Simulation summary

At the PBEsol level, NaLaS2 (R-3m) shows a density of 3.786 g/cm3, a ⟨dNN⟩ of 2.891 angstrom, a unit-cell parameter a of 4.185 angstrom, a c of 19.61 angstrom and a mean bond length between the La site and its 6 nearest neighbours of 2.864 angstrom. According to PBE, CaMg (Pm-3m) has a density of 1.713 g/cm3 and a ⟨dNN⟩ of 3.435 angstrom. According to PBE, Na3AsS4 (P-421c) has a density of 2.485 g/cm3, a ⟨dNN⟩ of 2.466 angstrom, a unit-cell parameter a of 7.101 angstrom, a c of 7.213 angstrom and a mean first-shell distance at the S site of 2.204 angstrom. Experimentally, it has a = 7.041, c = 7.142 Å (298 K, powder XRD). At the PBE level, SnCu5O6 (P3m1) shows a density of 5.811 g/cm3, a ⟨dNN⟩ of 1.987 angstrom, a unit-cell parameter a of 3.276 angstrom, a c of 16.37 angstrom and a mean bond length between the Sn site and its 4 nearest neighbours of 2.152 angstrom. At the PBEsol level, ordered Sc0.6Ga0.4N (R-3m) shows a density of 5.457 g/cm3, a ⟨dNN⟩ of 2.177 angstrom, a unit-cell parameter a of 3.120 angstrom, a c of 37.28 angstrom and a mean bond length between the Ga site and its 6 nearest neighbours of 2.155 angstrom. At the PBEsol level, Li2MgPb (P63/mmc) shows a density of 4.617 g/cm3, a ⟨dNN⟩ of 2.833 angstrom, a unit-cell parameter a of 4.861 angstrom, a c of 8.625 angstrom and a mean bond length between the Li site and its 11 nearest neighbours of 3.104 angstrom. At the rev-vdW-DF2 level, WReS4 (P-6m2) shows a density of 7.732 g/cm3, a ⟨dNN⟩ of 2.411 angstrom, a unit-cell parameter a of 3.182 angstrom, a c of 12.21 angstrom and a mean bond length between the W site and its 6 nearest neighbours of 2.420 angstrom. According to PBE, BiAlO3 (R32) has a density of 7.517 g/cm3, a ⟨dNN⟩ of 2.038 angstrom, a unit-cell parameter a of 5.530 angstrom, a c of 14.21 angstrom and a mean bond length between the Bi site and its 6 nearest neighbours of 2.423 angstrom. Measurements on BiAlO3 (perovskite, R3c) find a density of 8.201 g/cm³ (from unit-cell volume). According to PBEsol, ordered Ga0.75Al0.25P0.5Sb0.5 (P3m1) has a density of 4.655 g/cm3, a ⟨dNN⟩ of 2.454 angstrom, a unit-cell parameter a of 4.074 angstrom, a c of 13.44 angstrom and a mean bond length between the Sb site and its 4 nearest neighbours of 2.582 angstrom. At the PBE level, Mn2AlP2 (Cmmm) shows a density of 4.154 g/cm3, a ⟨dNN⟩ of 2.410 angstrom, a c of 2.709 angstrom and a mean bond length between the P site and its 2 nearest neighbours of 2.377 angstrom. According to PBEsol, pyrite PdSe2 (-2.4% axial strain in the [110] direction) has a density of 7.581 g/cm3, a ⟨dNN⟩ of 2.486 angstrom, a shortest Pd–neighbor distance in the first coordination shell of 2.537 angstrom, a longest Pd bond length in the first coordination shell of 2.593 angstrom and an average transverse strain of 0.948 %. When unstrained PdSe2 (distorted pyrite-type orthorhombic, Pbca) is measured, the density is 6.77 g/cm³. According to PBEsol, L12 Au3Li has a density of 15.72 g/cm3, a ⟨dNN⟩ of 2.816 angstrom, a unit-cell parameter a of 3.982 angstrom and a mean bond length between the Li site and its 12 nearest neighbours of 2.816 angstrom. As measured, Au3Li (Pm-3m) has a = 3.973 Å (diffraction).